{"formula": "KLaZr₂O₆", "sg": "Pmma, #51", "case": "-1.5% isotropic strain within the (001) plane", "xc": "PBE", "computed smallest direct gap [eV]": 3.499}
{"formula": "SiGe", "sg": "P3m1, #156", "case": "+0.75% [11̄00]/[0001] shear strain", "xc": "PBEsol", "mean distance to the nearest neighbour [Å]": 2.390, "shortest distance from Ge to its first shell of neighbours [Å]": 2.385, "longest distance from Ge to its first shell of neighbours [Å]": 2.421}
{"formula": "TaCrC₂", "sg": "P4/mmm, #123", "xc": "PET-OMat-S (machine-learned potential)", "elastic constant C44 [GPa]": 122.1}
{"formula": "Co₃NiGeSi₃", "sg": "Pm, #6", "xc": "revPBE", "density of states within about 0.2 eV of the Fermi level [states/eV per atom]": 0.547}
{"formula": "Al2AsSb", "sg": "P-4m2", "case": "+3% biaxial strain in the (001) plane", "xc": "GW (G₀W₀@PBE)", "computed band gap [eV]": 1.13}
{"formula": "CrFeP₂O₈", "sg": "P2₁/m, #11", "xc": "PBE+U", "formation energy [eV/atom]": -2.45}
{"formula": "Mn2PtPd", "sg": "Pmmm", "xc": "PBE", "formation energy [eV/atom]": -0.36}
{"formula": "Hf₃Zr₂C₅", "sg": "R3̄m, #166", "case": "+3.6% [0001]/[11̄00] shear strain", "xc": "PBEsol", "mean distance to the nearest neighbour [Å]": 2.274, "shortest distance from Hf to its first shell of neighbours [Å]": 2.268, "longest distance from Hf to its first shell of neighbours [Å]": 2.329}
{"formula": "Si₅GeP₈", "sg": "Pm, #6", "case": "+3% biaxial strain parallel to (010), zero out-of-plane strain", "xc": "PBE", "density of states within about 0.4 eV of the Fermi level [states/eV per atom]": 0.168, "energy relative to the unstrained cell [meV/atom]": 15.45, "mean in-plane stress, positive in tension [GPa]": 3.712}
{"formula": "MnFeCo₂Ni₄", "sg": "Pmm2, #25", "case": "uniaxial [100] strain of +2%", "xc": "MEAM (force field)", "volume [Å³/atom]": 11.3}
{"formula": "Ruddlesden-Popper Sr2SnO4", "sg": "I4/mmm", "experiment": "Sr2SnO4 (Cmce): optical gap 4.6 eV (roughly, at an unstated temperature, by optical absorption)", "xc": "GW (G₀W₀@PBE)", "computed smallest direct gap [eV]": 4.970}
{"formula": "In", "sg": "Im3̄m, #229", "case": "initialized in the I4/mmm phase", "xc": "LDA (VWN)", "remark": "doubtful: it includes the strain energy of another functional's geometry", "energy relative to the bcc structure [meV/atom]": 3.67}